Computed values

crystal	symmetry	system	functional	remark	result	experimental value
RuFe2Ni	P4/mmm	(110) surface, 6.3 Å film	GGA-PBE	-	net magnetic moment μ 1.84 μ_B/atom	-
CdI2-type CoO2	-	ultrathin sheet, 1L	optB88-vdW	-	density of states within about 0.2 eV of the Fermi energy 0.752 states/eV per atom; spin polarization near the Fermi level -82.44 %; maximum site-projected spin moment 0.756 μ_B	-
ordered GeAs0.5P0.5	-	Si_As center (site 3 of 3) in a sheet, x_Si = 11.1%	GGA-PBE	-	vertical distance between the top and bottom atoms 5.040 Å; ⟨d_NN⟩ (dopant site, 3-fold coordination) 2.399 Å; relative variation of the area per atom 0.583 %	-
TiPtSiGe	Pmc21	(010) surface, 6.5 Å film	r2SCAN meta-GGA	doubtful: it includes the strain energy of another functional's geometry	surface energy 1.49 J/m²	-
ordered Si0.5Sn0.5(0001) slab	P-6m2, hexagonal	14.1 Å thick hydrogen-passivated film	r²SCAN+rVV10	-	IP 4.58 eV	-
ordered W0.5Mo0.5Se2	P-3m1, trigonal	H_i^{0} center, supercell of 36 atoms	r²SCAN+D3(BJ)	-	maximum displacement of a host atom from its unrelaxed position 0.050 Å	-
LiMg2Ag(110) slab	Fm-3m, cubic	7.1 Å slab	GGA-PBE	-	mean nearest-neighbor separation 2.847 Å; slab thickness d between the centres of the outermost atoms 5.331 Å; shortest nearest-neighbor distance 2.787 Å	-
YSc2N3(110) slab	I4/mmm, tetragonal	9.3 Å slab	GGA-PBE	doubtful: so small a gap may close between the k-points	computed band-gap energy 0.02 eV	-
ZnCdIn4O8	I-4m2, tetragonal	Sn_In center, sublattice concentration 1/8	r2SCAN meta-GGA	-	a 6.447 Å; lattice parameter c 9.124 Å; ⟨d_NN⟩ (dopant site, 6-fold coordination) 2.113 Å; relative change in volume per atom 0.936 %	-
PbSiN2	P3m1	sheet, 1 layer	HSE06@PBE	doubtful	EA 4.56 eV	-
BaHCl	-	(100)-oriented film, thickness ≈ 9 Å	GGA-PBEsol	-	computed band-gap energy 3.51 eV	-
ScAg2	I4/mmm	-	optB88-vdW	-	cell volume per atom 18.8 Å^3/atom	-
Al3SbAs2	P3m1	neutral Sb vacancy, 24-atom cell	HSE03	doubtful	total magnetization of the cell 0.500 μ_B; maximum site-projected spin moment 0.040 μ_B	-
rhombohedral CrCl3	R-3, rhombohedral	V_Cl^{0} center, 32-atom supercell, Cr-rich conditions	rVV10	-	formation enthalpy 1.20 eV	-
MgCd3Zn2O6	P3m1	neutral Cd-on-Zn antisite (site 1 of 2), 36-atom cell, from the pure elements	SevenNet-0 (machine-learned potential)	-	formation enthalpy 0.68 eV	-
PdNi3(100) slab	Pmmn, orthorhombic	8.3 Å slab	DFT-LDA	-	density of states within about 0.2 eV of the Fermi energy 1.984 states/eV per atom; spin polarization near the Fermi level -80.31 %; maximum site-projected spin moment 0.716 μ_B	-
NiCuSb2	P-3m1	(11-20) surface, 8.1 Å film	r2SCAN meta-GGA	-	mean nearest-neighbor separation 2.512 Å; slab thickness d between the centres of the outermost atoms 6.091 Å; shortest nearest-neighbor distance 2.472 Å	-
ordered AlSe0.75S0.25	P3m1, trigonal	Sn_Al center (site 2 of 4), sublattice concentration 1/16	PBE+D3(BJ)	doubtful	total magnetization of the cell 0.109 μ_B; maximum site-projected spin moment 0.005 μ_B	-
ordered W0.5Mo0.5Te2	Cm, monoclinic	ultrathin sheet, 3-layer	PBE+D3(BJ)	doubtful	EA 3.85 eV	-
bcc Au	-	Cu_Au center, sublattice concentration 1/32	GGA-PBEsol	-	a 3.232 Å; ⟨d_NN⟩ (dopant site, 8-fold coordination) 2.716 Å; relative change in volume per atom -0.832 %	-
Li4PCl	R-3m, rhombohedral	-	GGA-PBE	without LO-TO splitting	highest Γ-point phonon frequency 489 cm⁻¹	-
BaAg2SnS4(001) slab	I222, orthorhombic	4.2 Å slab	GGA-PBE	-	IP 5.71 eV	-
In6P3As2Sb	P3m1, trigonal	Sn_As center (site 2 of 2), sublattice concentration 1/6	GGA-PBEsol	doubtful	ΔE_sub 1.25 eV	-
stishovite (SiO2)	-	(110)-oriented surface, 8.9 Å slab	HSE06@PBE	-	computed band-gap energy 5.68 eV	bulk SiO2 (P42/mnm): optical gap 8.75 eV (single crystal, 290 K, optical absorption threshold)
ordered Hf0.5Ti0.5Se2	P-3m1, trigonal	S_Se center (next to 3 Ti), sublattice concentration 1/16	DFT-LDA	doubtful: the average over energy may be far from the value at the Fermi level itself, and can even change the other way	density of states within about 0.4 eV of the Fermi energy 0.241 states/eV per atom	-
La2YScO6(010) slab	Cm, monoclinic	5.6 Å slab	DFT-LDA	-	EA 1.58 eV	-
MoSi2C3	P3m1, trigonal	Al_Si center (site 2 of 4), sublattice concentration 1/16	GGA-PBE	-	a 3.120 Å; lattice parameter c 16.09 Å; ⟨d_NN⟩ (dopant site, 4-fold coordination) 2.003 Å; relative change in volume per atom 0.592 %	-
Pt3NiAl6(11-20) slab	P3m1, trigonal	4.2 Å slab	GGA-PBEsol	-	mean nearest-neighbor separation 2.492 Å; slab thickness d between the centres of the outermost atoms 2.139 Å; shortest nearest-neighbor distance 2.426 Å	-
beta-Ge3N4	-	O_N center (site 1 of 2), x_O = 12.5%	DFT-LDA	-	computed widest DOS gap near the Fermi level E_F 1.208 eV; computed energy gap between occupied and unoccupied states 0.000 eV	-
Pd2GeSi	P21	-	PET-MAD-S 1.6 (machine-learned potential)	-	E_f -0.32 eV per atom	-
ZnTe	I-4m2	neutral Zn-on-Te antisite, under +1.2% of biaxial strain in the (001) plane, 32-atom cell, Te-rich	GGA-PBE	-	formation enthalpy 4.49 eV	-
NaLiTa2O6	R3	-	MACE-MPA-0+D3(BJ) (machine-learned potential)	-	shear modulus (VRH average) 79.07 GPa; Hill Young's modulus E_H 195.7 GPa; elastic constant C11 229.9 GPa; elastic constant C12 56.77 GPa; elastic constant C13 79.96 GPa; elastic constant C33 227.2 GPa	-